crystal  symmetry  case  theory  result  measured
Ca3Cu  P4/mmm  Zr substituting for Ca (12-fold site), 1 in 24  HSE06  density of electronic states g(E) within roughly 0.4 eV on either side of the Fermi level 0.820 states/eV per atom  -
tetragonal Ba2Nb5O9  P4/mmm, No. 123  gold incorporated on the niobium sublattice (5-fold site), 1 out of 10  PBEsol  substitution energy E_sub 4.46 eV  -
cation-ordered wurtzite Zn3WN4  -  -  r2SCAN0  calculated largest eigenvalue gap in the neighborhood of the Fermi level 4.923 eV; calculated gap between the highest occupied and lowest unoccupied levels 4.923 eV  band gap 4.0 eV (powder, diffuse reflectance)
MgLaPtGe2  I-4m2  neutral La-on-Mg antisite, 25-atom cell, from the pure elements  r2SCAN+SOC  energy of formation 1.16 eV  -